| crystal | space group | system | method | remark | result | expt. |
|---|---|---|---|---|---|---|
| Ag2Ca3F8 | P2/m, No. 10 | (001) face, t_film = 9.6 Å | HSE06 | - | ionization energy 7.4 eV | - |
| MoVTe4 | Cm | - | PET-MAD-S 1.6 (machine-learned potential) | doubtful: it includes the strain energy of another functional's geometry | ΔE_f -0.3 eV atom⁻¹ | - |
| ReS4Se2W2 | Cm, No. 8 | - | rVV10 | - | calculated energy gap 0.0 eV | - |
| cubic HfO7V2 | Pa-3, No. 205 | - | r2SCAN+D3(BJ)-ATM | - | ΔE_f -2.9 eV atom⁻¹ | - |
| GeHfO4 | I4_1/a, No. 88 | substitutional ruthenium impurity at the hafnium site (RuHf), 1 of 4 replaced | vdW-DF | - | net μ_spin per cell 2 μB; maximum atom-resolved spin moment 1.452 μB | - |
| alpha-BaZrP2O8 | C2/m | - | DD-r2SCANH | - | calculated maximum bandgap in the neighbourhood of the Fermi energy 8.275 eV; calculated ε(lowest unoccupied) − ε(highest occupied) 8.275 eV | - |
| InBi4Te7 | P-3m1 | neutral Te-on-Bi antisite (site 1 of 2), 36-atom cell, from the pure elements | r2SCAN+D3(BJ) | - | formation energy 1.0 eV | - |
| Ir5Ta | Cmmm, No. 65 | (010) face, t_film = 5.8 Å | vdW-DF-cx | - | near-Fermi-level density of states (DOS, window half-width ≈ 0.2 eV) 0.948 states/eV per atom | - |
| AlCo2U2 | P4/mbm, No. 127 | - | PBEsol | - | atomic volume 16 Å³ per atom | - |
| GaGe2Ir | Cmcm, No. 63 | (110) face, t_film = 10.7 Å | OFR2 | - | near-Fermi-level density of states (DOS, window half-width ≈ 0.2 eV) 0.285 states/eV per atom | - |
| Cr2O6Te | - | thin (001)-oriented layer, film thickness ~9 Å | LDA | - | calculated energy gap 0.2 eV | - |
| STa2 | P4/nmm, No. 129 | - | r2SCAN+D3(BJ) | - | atomic volume 17 Å³ per atom | STa2 (Pbcm): volume = 17.35 Å³/atom (diffraction) |
| C5Nb2TaV2 | C2/m, No. 12 | (110) face, t_film = 11.6 Å | HSE06 | doubtful: it includes the strain energy of another functional's geometry | surface energy γ 3.2 J/m2 | - |
| CrIr4 | - | thin (110)-oriented layer, film thickness ~8 Å, {210}-oriented with respect to the parent cubic axes, Co in place of the outermost Ir | PBEsol+SOC | - | work function φ 4.8 eV | - |
| S3Sc2 | Fddd, No. 70 | (010) face, t_film = 5.1 Å | r2SCAN+rVV10 | - | EA 4.0 eV | - |
| LiPF6 | Fm-3m | (110) surface, 12.9 Å film | r2SCAN+D4 | - | ionization energy 9.7 eV | - |
| In3AlP2As2 | Amm2 | Sn substituting for In (site 2 of 2), 1 in 12 | r2SCAN | doubtful | substitution energy 1.3 eV | - |
| IrPd3Pt4 | C2/m, No. 12 | neutral palladium-on-iridium antisite (PdIr), vs. pure elements, 32 atoms/cell | r2SCAN | - | formation energy -0.4 eV | - |
| NTiV2 | P4/nmm, No. 129 | neutral vanadium-on-titanium antisite, 32-site supercell | HSEsol | - | near-Fermi-level density of states (DOS, window half-width ≈ 0.4 eV) 0.531 states/eV per atom | - |
| C6Hf3NbTa2 | P3m1, No. 156 | substitutional zirconium impurity at the hafnium site (ZrHf) (site 2 of 3), 1 of 9 replaced | r2SCAN+SOC | - | near-Fermi-level density of states (DOS, window half-width ≈ 0.4 eV) 0.241 states/eV per atom | - |
| RhV | P2/m, No. 10 | (001) face, t_film = 19.5 Å | r2SCAN | - | near-Fermi-level density of states (DOS, window half-width ≈ 0.2 eV) 0.860 states/eV per atom | - |
| Ru2W | C2/c, No. 15 | substitutional niobium impurity at the tungsten site (NbW), 1 of 16 replaced | PBEsol | - | near-Fermi-level density of states (DOS, window half-width ≈ 0.4 eV) 0.806 states/eV per atom | - |
| Au2Mg3Sc2Zn | P-4m2, No. 115 | substitutional gallium impurity at the zinc site (GaZn), 1 of 4 replaced | MS-B86bl | - | near-Fermi-level density of states (DOS, window half-width ≈ 0.4 eV) 0.453 states/eV per atom | - |
| Al3NbRh2 | P4/mmm, No. 123 | substitutional mercury impurity at the aluminum site (HgAl) (8-fold site), 1 of 12 replaced | r2SCAN+SOC | - | near-Fermi-level density of states (DOS, window half-width ≈ 0.4 eV) 0.351 states/eV per atom | - |